Simulation summary

According to vdW-DF2, Al2GaB2Sb5 (space group R3m) has a volume of 27.3 Å³ per atom.
At the PET-MAD-S 1.6 (machine-learned potential) level, cesium magnesium cadmium phosphide (Cs2MgCdP2) (space group P-4m2) shows a volume of 29.2 Å³ per atom.
According to DFT (PBEsol), HgCd3STe3 (space group P3m1) has a volume of 31.8 Å³ per atom.
According to hybrid DFT (HSE06), magnesium cadmium mercury selenide (MgCd2Hg2Se5) (space group I-4m2) (-2.4% uniaxial strain along [110]) has a volume of 28.5 Å³ per atom.
According to vdW-DF3-opt1, Ge2S2SeTe (space group P3m1) has a volume of 21.9 Å³ per atom.
At the optB88-vdW level, Sn4GeSi3 (space group R3m) shows a volume of 28.5 Å³ per atom.
At the TM level, In3BN2P2 (space group P-4m2) shows a volume of 16.6 Å³ per atom.
According to rVV10, TiPt3S6Te2 (space group P3m1) has a volume of 21.4 Å³ per atom.
At the PET-OMat-S (machine-learned potential) level, rubidium lithium iodide (RbLiI2) (space group Immm) shows a volume of 41.3 Å³ per atom.
At the PET-OMat-S (machine-learned potential) level, Ag2SiS3 (space group C2/c) shows a volume of 22.1 Å³ per atom.
At the MEAM (force field) level, aluminum nitride (AlN) (space group R3m) shows a volume of 10.4 Å³ per atom. When AlN (P63mc) is measured, the volume is 10.43 Å³/atom (diffraction).
At the HSEsol level, the Zr-Ir-Cd compound Zr2Ir3Cd2 (space group R-3m) (-1.2% uniaxial strain along [1-100]) shows a volume of 18.2 Å³ per atom.
According to EAM (force field), the W-Pd compound WPd3 (space group I4/mmm) (+1% uniaxial strain along [110]) has a volume of 15.8 Å³ per atom.
At the vdW-DF2 level, Zn3Cd3Te5Se (space group Cm) shows a volume of 34.7 Å³ per atom.
At the hybrid DFT (HSE06) level, silver niobium oxide (AgNbO3) (space group P4mm) shows a volume of 12.5 Å³ per atom. Experiment gives AgNbO3 (Pbcm) a volume of 12.15 Å³/atom (292 K, diffraction).
At the PET-OMAD-S (machine-learned potential) level, ZnCaOTe (space group P63mc) shows a volume of 20.8 Å³ per atom.
According to PET-MAD-S 1.6 (machine-learned potential), the Cs-Li-Bi compound CsLi2Bi (space group Pmmn) has a volume of 33.9 Å³ per atom.
At the r2SCAN+D3(BJ)-ATM level, the Hf-Ti-Au compound HfTiAu2 (space group P4mm) (-0.75% biaxial strain in the (001) plane) shows a volume of 17.8 Å³ per atom.
At the HSEsol level, lithium silver aluminum sulfide (LiAgAl2S4) (space group I-4) shows a volume of 20.0 Å³ per atom.
According to r2SCAN50, scandium indium selenide (ScInSe2) (space group R-3m) has a volume of 25.7 Å³ per atom.
According to SG4, calcium iridium silicide (Ca2Ir3Si) (space group R-3m) has a volume of 17.0 Å³ per atom.
According to r2SCAN+D3(BJ), ZnN2F2 (space group C2/m) (at 0.5 GPa) has a volume of 13.4 Å³ per atom.
At the rVV10 level, Ga6Se5S (space group P3m1) (at 6 GPa) shows a volume of 22.1 Å³ per atom.
According to mBEEF, La2MgSiO6 (space group I4/m) (-2.4% biaxial strain in the (001) plane) has a volume of 10.7 Å³ per atom.